Simulation summary

Calculations on diamond-cubic Ge in Fd-3m with PBE yield a Vickers hardness H_V from an empirical formula of 6.599 GPa, a polycrystalline longitudinal elastic wave velocity v_l of 4.816 km s⁻¹, a polycrystalline shear wave velocity of 2.940 km s⁻¹ and a Debye temperature from elastic constants of 335.8 K. Measurements on Ge (Fd-3m) find a Vickers hardness of 780 kgf/mm², or 7.65 GPa (diamond), a longitudinal speed of sound of 5400 m/s, a transverse speed of sound of 3.207 km/s (cubic, 0 K) and a Debye temperature of 373 K (compiled low-temperature limit).